Benchmark for harmunite (CaFe2O4)

Formation energy: expt.: -1476.5 kJ/mol, or -2.1862 eV/atom (formation enthalpy, 298 K); -1479.5 kJ/mol, or -2.1906 eV/atom (formation enthalpy, 298 K); -363.47 kcal/mol, or -2.2517 eV/atom (formation enthalpy, single crystal, 298 K) | calculated: r2SCAN -2.141 eV/atom; r2SCAN+U -2.192 eV/atom; r2SCAN+U+rVV10 -2.21 eV/atom; PBE+U -2.212 eV/atom
Band gap: expt.: 1.9 eV (orthorhombic); 1.92 eV (powder, diffuse reflectance) | calculated: HSE06 2.78 eV; r2SCAN+U+rVV10 1.87 eV; r2SCAN 1.05 eV; r2SCAN+U 1.89 eV
Bulk modulus: expt.: 181 GPa (synchrotron powder diffraction in a diamond anvil cell); 159 GPa (single crystal, single-crystal X-ray diffraction under pressure) | calculated: r2SCAN+U+rVV10 183 GPa; r2SCAN+U 179 GPa; r2SCAN 178 GPa